[optB88-vdW] WSSe (space group P-6m2): theoretical smallest direct gap = 0.850 eV; vs observed: WSSe (alloy, P63/mmc): optical gap = 1.77 eV (1 layer, micro-photoluminescence peak)
[HSE06@PBE] β-GeBr4, at 1 GPa: theoretical smallest direct gap = 4.131 eV
[BLYP] MnCrGa2 (space group Fm-3m), +2.25% shear deformation between [110] and [001]: theoretical energy gap = 0.00 eV
[SevenNet-l3i5 (machine-learned potential)] ordered Na2MgSe0.5S1.5 (space group Fmm2): atomic volume = 26.1 Å^3/atom
[DFT-PBEsol] ZrWN (space group P4/nmm): c-axis resistivity–mean free path product = 14.42 10⁻¹⁶ Ω m²
[GFN1-xTB (tight binding)] zinc-blende SiGe (space group F-43m), +1.5% biaxial strain in the (001) plane (remark: without LO-TO splitting): highest-frequency Γ mode without LO–TO splitting = 323 cm-1; vs observed: Si0.5Ge0.5 (diamond-type random alloy, Fd-3m): highest zone-centre phonon = 490 cm⁻¹ (film, 300 K, Raman scattering)
[DFT (LDA)] KZnBi (space group P4/nmm) (remark: without LO-TO splitting): highest-frequency Γ mode without LO–TO splitting = 173 cm-1
[DFT (LDA)] ordered Ba0.5Ca0.5Hf0.5Ti0.5O3 (space group I-4): directional harmonic mean hole mass ⟨1/mh*⟩⁻¹ = 1.201 mₑ
[DFT-PBEsol] Fe2CoPdNi4 (space group Pmmm): net magnetization = 1.29 μB/atom
[PET-MAD-S 1.6 (machine-learned potential)] Pb3C2Ge (space group P3m1): modulus of rigidity (Hill average) = 27.13 GPa, VRH-averaged elastic modulus E = 70.58 GPa, elastic stiffness constant C11 = 96.89 GPa, elastic stiffness constant C12 = 37.40 GPa, elastic stiffness constant C13 = 39.52 GPa, elastic stiffness constant C33 = 105.0 GPa
[CHGNet 0.3.0 (machine-learned potential)] CuIn2SnO6 (space group P-6m2), +1% biaxial strain in the (0001) plane: strain energy per atom = 1.641 meV atom⁻¹, average in-plane normal stress (+ tensile, − compressive) = 2.141 GPa
[DFT-PBEsol] In6AlAs4Sb3 (space group R3m), biaxially strained by +1% in the (0001) plane: strain energy per atom = 1.969 meV atom⁻¹, average in-plane normal stress (+ tensile, − compressive) = 1.004 GPa